Calculated properties

We ran Stillinger-Weber (force field) on CdHg4Te5 [I-4m2] and found that its bulk modulus B is 42 GPa.

When a neutral Ti interstitial in Ti5Se4 [I4/m] (27-atom cell, Ti-rich) is calculated with r²SCAN, the defect formation energy is 0.76 eV.

We ran PBEsol on a neutral V_Mo center (11-fold site) in Mo3Al8 [C2/m] (simulation box of 33 atoms) and found that its DOS near EF (about ±0.4 eV) is 0.288 states/eV per atom.

We ran SevenNet-l3i5 (machine-learned potential) on Cd3SeTe2 [Imm2] and found that its E_f is -0.52 eV/atom.

When Ga2Al2As3Sb [R3m] is calculated with PBE, the softest optical mode frequency at q = 0 (negative if unstable) is 44.74 cm⁻¹.

We ran PBE on the (010) facet of VPtNi [Imm2] (t_film = 7.3 Å) and found that its average nearest-neighbor distance ⟨dNN⟩ is 2.506 Å, its slab thickness between the outermost nuclei is 5.518 Å and its min. internuclear distance is 2.477 Å.

We ran PBEsol on BaSrTi2O6 [Fm-3m] and found that its electron effective mass m* is 0.55 mₑ.

When the (100) surface of Cd5SSe4 [Imm2] (8.7 Å film) is calculated with PET-OMat-S (machine-learned potential), the surface energy σ is 0.27 J m⁻².

We ran r2SCAN+rVV10 on In5P2AsSb2 [R3m] (remark: doubtful: it includes the strain energy of another functional's geometry) and found that its E_f is -0.24 eV/atom.

When the (010) surface of Ta2NbC3 [Immm] (9.0 Å film) is calculated with PBE+rVV10L, the vacuum work function is 3.61 eV.

We ran HSEsol on the (001) facet of beta-BeO (t_film = 4.0 Å) and found that its calculated Eg (direct) is 6.361 eV. When bulk BeO (wurtzite, P63mc) is measured, the band gap is 10.6 eV.

When Sb2STe2 [R3m] is calculated with PBEsol0, the calculated largest Eg near the Fermi energy is 1.155 eV and the calculated HOMO-LUMO energy gap ΔEHL is 1.155 eV.

We ran MACE-MPA-0 (machine-learned potential) on Sc4PdPt3Sb4 [P-43m] and found that its mean atomic volume is 21.6 A^3/atom.

When ScSbSeTe2 [R3m] is calculated with PBE+D3(BJ) (remark: doubtful), the DOS near EF (about ±0.2 eV) is 0.022 states/eV per atom.

We ran PBEsol on the (100) facet of ZrTiGe2Si2 [C2] (t_film = 4.4 Å) and found that its average nearest-neighbor distance ⟨dNN⟩ is 2.530 Å, its slab thickness between the outermost nuclei is 2.848 Å and its min. internuclear distance is 2.494 Å.

We ran r²SCAN on the (11-20) facet of Tl3Br2I [P-6m2] (t_film = 4.5 Å) and found that its ionization potential (IP) is 5.45 eV.